Simulation summary

| formula | space group | system | theory | remark | result | experiment |
|---|---|---|---|---|---|---|
| Sn7Si | P3m1 | - | GGA-PBEsol | - | D$_{calc}$ 5.439 g/cm³; mean nearest-neighbour (NN) spacing 2.741 angstrom; lattice parameter a 4.517 angstrom; lattice parameter c 14.85 angstrom; ⟨d⟩ from the Sn site to its 4 NNs 2.785 angstrom | - |
| HgB$_2$TiO$_6$ | R$\bar{3}$ | - | MACE-MPA-0 (machine-learned potential) | - | E$_{form}$ -2.31 eV per atom | - |
| Ti$_3$V$_2$CN$_4$ | R3m | at a pressure of 12 GPa | GGA-PBE | - | density of states within about 0.2 eV of the Fermi energy 0.465 states/eV per atom | - |
| intermetallic RuCo | R$\bar{3}$m | - | optB86b-vdW | doubtful: it includes the strain energy of another functional's geometry | E$_{form}$ 0.19 eV per atom | - |
| K$_2$TaVO$_6$ (potassium tantalum vanadium oxide) | Fm$\bar{3}$m | - | GGA-PBEsol | doubtful | reciprocal of the direction-averaged inverse hole effective mass 1.404 m0 | - |
| WMoS$_2$Se$_2$ | Pm | ε$_{biax}$ = -4.5% in the (001) plane | GFN1-xTB (tight binding) | doubtful: it relaxed to a cell whose proportions differ from the given one's by over 8% | average electron effective mass 0.54 m0 | - |
| Li2O | Fm-3m | - | GGA-PBEsol | - | mean atomic volume 8.0 Å³/atom | volume 8.18 Å³/atom (diffraction) |
| Cd3BeZnSeTe4 | C222 | - | HSE06@PBE | - | theoretical VBM–CBM gap 1.64 eV | - |
| Cd$_2$SnO$_4$ (cadmium tin oxide) | Imma | in the Zn$_2$SnO$_4$ lattice | DFT-LDA | doubtful | reciprocal of the direction-averaged inverse hole effective mass 2.766 m0 | - |
| β-NaS | - | - | TPSS | - | theoretical VBM–CBM gap 1.52 eV | - |
| Co2CrGa | Fm-3m | - | DFT-LDA | - | magnetic moment 0.75 μB per atom | saturation moment per atom 0.7525 μB |
| zinc-blende SiGe | - | - | r2SCAN meta-GGA | - | Hill-averaged Poisson ratio 0.205; H$_V$ (empirical estimate) 9.532 GPa; v$_L$ (polycrystal) 6.601 km/s; transverse sound velocity v$_t$ of the polycrystalline aggregate 4.020 km/s; Debye characteristic temperature from elastic data 476.1 K | - |
| CsSrI$_3$ (cesium strontium iodide) | Pm$\bar{3}$m | - | GGA-PBE | - | K$_0$ 13 GPa | - |
| Hf5TiN6 | P4/mmm | -1% uniaxial strain along [100] | r2SCAN meta-GGA | - | density of states within about 0.4 eV of the Fermi energy 0.321 states/eV per atom | - |
| MgZnO$_2$ (magnesium zinc oxide) | Ima2 | - | mBJ | - | theoretical VBM–CBM gap 3.61 eV | Mg0.5Zn0.5O (alloy): band gap 4.5 eV (film) |
| SnZnSi$_2$O$_6$ | C2/c | ε$_{biax}$ = +1.5% in the (100) plane | CHGNet 0.3.0 (machine-learned potential) | - | mean atomic volume 14.4 Å³/atom | - |
| Mg$_3$GeO$_4$ | Cm | - | r2SCAN meta-GGA | doubtful: it includes the strain energy of another functional's geometry | E$_{form}$ -2.41 eV per atom | - |
| InGa$_2$Al$_2$N$_5$ (indium gallium aluminum nitride) | Cm | - | PET-MAD-S 1.6+D3(BJ) (machine-learned potential) | - | mean atomic volume 11.6 Å³/atom | - |
| half-Heusler ZrCoBi | - | - | GW (G₀W₀@PBEsol) | - | theoretical VBM–CBM gap 1.15 eV | - |
| intermetallic Ta$_2$MoHg | Fm$\bar{3}$m | - | DFT-LDA | - | mean atomic volume 17.2 Å³/atom | - |
| CuBiS$_2$ (copper bismuth sulfide) | Pnma | uniaxially strained by +3% along [100], zero transverse strain | GGA-PBE | - | reciprocal of the direction-averaged inverse hole effective mass 5.046 m0; strain energy per atom 4.478 meV atom⁻¹; applied uniaxial stress (σ > 0 for tension) 2.248 GPa | - |
| Magnéli phase V5O9 | P-1 | +1.6% biaxial strain in the (001) plane | GGA-PBEsol | - | density of states within about 0.4 eV of the Fermi energy 0.559 states/eV per atom; electron spin polarization in an energy window around E$_F$ 81.28 %; largest local magnetic moment (spin contribution) 1.210 μB; strain energy per atom 5.485 meV atom⁻¹; mean in-plane stress (negative in compression) 5.708 GPa | - |
| HfSi$_2$O$_6$ | C2 | - | GGA-PBE | - | D$_{calc}$ 3.763 g/cm³; mean nearest-neighbour (NN) spacing 1.666 angstrom; lattice parameter a 9.911 angstrom; b-axis lattice constant 5.009 angstrom; lattice parameter c 5.881 angstrom; cell angle beta (conventional cell) 91.75 deg | - |
| WReSe$_4$ (tungsten rhenium selenide) | P$\bar{6}$m2 | - | rev-vdW-DF2 | - | E$_{form}$ -0.31 eV per atom | - |
| HfZrS$_2$Se$_2$ | P$\bar{3}$m1 | uniaxially strained by +3% along [1$\bar{1}$00], zero transverse strain | GW (G₀W₀@PBE) | - | theoretical min. direct gap 1.483 eV | - |
| TaGe (tantalum germanide) | P6$_3$/mmc | - | GGA-PBE | without LO-TO splitting | highest optical phonon frequency at Γ 274 cm-1 | - |
| ZrCl$_3$ (zirconium chloride) | P6$_3$/mcm | under uniaxial strain of +1.5% in the [1$\bar{1}$00] direction | WC | doubtful | density of states within about 0.2 eV of the Fermi energy 0.406 states/eV per atom | - |
| NaLaVO4 | I4mm | - | r2SCAN meta-GGA | doubtful: it includes the strain energy of another functional's geometry | E$_{form}$ -2.94 eV per atom | - |
| alpha-TiNBr | Pmmn | - | LDA (VWN) | - | theoretical min. direct gap 0.501 eV | - |
| rock-salt CaO | Fm-3m | at 0.5 GPa | GGA-PBE | - | reciprocal of the direction-averaged inverse hole effective mass 0.857 m0 | - |
| Hg2PF | R3m | - | GGA-PBEsol | - | lattice parameter a 4.218 angstrom; lattice parameter c 18.00 angstrom; D$_{calc}$ 8.104 g/cm³; mean nearest-neighbour (NN) spacing 2.456 angstrom | - |
| intermetallic Mn$_2$RuPt | P4/mmm | at a pressure of 2 GPa | vdW-DF-cx | - | density of states within about 0.2 eV of the Fermi energy 0.786 states/eV per atom; electron spin polarization in an energy window around E$_F$ 40.22 %; largest local magnetic moment (spin contribution) 3.321 μB | - |